{"formula": "Ta2O5", "sg": "I4/mmm", "xc": "DFT-PBE", "remark": "doubtful", "hole mass (harmonic mean over directions) [m_e]": 1.542}
{"formula": "Al2Sc2YAs5", "sg": "R3m", "xc": "MACE-MPA-0 (machine-learned potential)", "volume [Å³ per atom]": 20.6}
{"formula": "MgRbCsSe2", "sg": "P-4m2", "xc": "PET-OMat-S+D3(BJ) (machine-learned potential)", "volume [Å³ per atom]": 34.6}
{"formula": "ZrAl2CaO6", "sg": "R32", "xc": "GLLB-SC", "calculated band gap [eV]": 6.51}
{"formula": "PbH2GeO4", "sg": "I-42d", "case": "at 6 gigapascals", "xc": "CHGNet 0.3.0 (machine-learned potential)", "volume [Å³ per atom]": 11.2}
{"formula": "YNaCs2F6", "sg": "Fm-3m", "xc": "PBE0@PBE", "calculated band gap [eV]": 10.59}
{"formula": "NiCl2", "sg": "P-3m1", "xc": "rev-vdW-DF2", "net magnetic moment [μB per atom]": 0.67}
{"formula": "Sc2Y3BN6", "sg": "P3m1", "xc": "DFT-HSE06", "calculated smallest direct gap [eV]": 1.907}
{"formula": "W3TaS2Se6", "sg": "Pm", "case": "+0.75% axial strain in the [001] direction", "xc": "DFT-r2SCAN", "calculated band gap [eV]": 0.00}
{"formula": "YInScN3", "sg": "P-3m1", "case": "+1.5% biaxial strain in (0001), no Poisson relaxation", "xc": "MACE-MPA-0+D3(BJ) (machine-learned potential)", "energy relative to the unstrained cell [meV/atom]": 7.785, "mean in-plane stress, positive in tension [GPa]": 6.268}
{"formula": "ZrSiO4", "sg": "Cmmm", "case": "at 3 gigapascals", "xc": "MACE-MPA-0 (machine-learned potential)", "volume [Å³ per atom]": 10.4, "experiment": "ZrSiO4 (I41/amd) at ambient pressure: volume = 10.90 Å³/atom (diffraction)"}
{"formula": "rock-salt LaS", "case": "at 2 gigapascals", "xc": "DFT-PBE", "volume [Å³ per atom]": 24.8, "experiment": "LaS (Fm-3m) at ambient pressure: volume = 25.08 Å³/atom (diffraction)"}
{"formula": "rock-salt PbSe", "sg": "Fm-3m", "case": "initial structure: Pnma", "xc": "rev-vdW-DF2", "formation energy [eV per atom]": -0.57, "experiment": "formation enthalpy = -102.9 kJ/mol (298 K)"}
{"formula": "NbRb3O8", "sg": "I-42m", "case": "-0.5% equibiaxial strain in (100)", "xc": "DFT-r2SCAN", "lattice constant c [Å]": 7.931, "density [g/cm³]": 3.975, "mean distance to the nearest neighbour [Å]": 1.867, "shortest distance from O to its first shell of neighbours [Å]": 1.496, "longest distance from O to its first shell of neighbours [Å]": 1.496, "experiment": "unstrained NbRb3O8 (I-42m): a = 7.061, c = 8.063 Å (single crystal, single-crystal X-ray diffraction)"}
{"formula": "MoVS4", "sg": "P-6m2", "case": "+1% uniaxial strain along [1-100]", "xc": "rev-vdW-DF2", "density of states within about 0.2 eV of the Fermi level [states/eV per atom]": 0.338, "spin polarisation near the Fermi level [%]": -35.43, "largest spin moment on one atom [μB]": 0.665, "energy relative to the unstrained cell [meV/atom]": 0.907, "uniaxial stress, positive in tension [GPa]": 1.808}
{"formula": "Hg2PF", "sg": "R3m", "xc": "PET-MAD-S 1.6 (machine-learned potential)", "volume [Å³ per atom]": 23.4}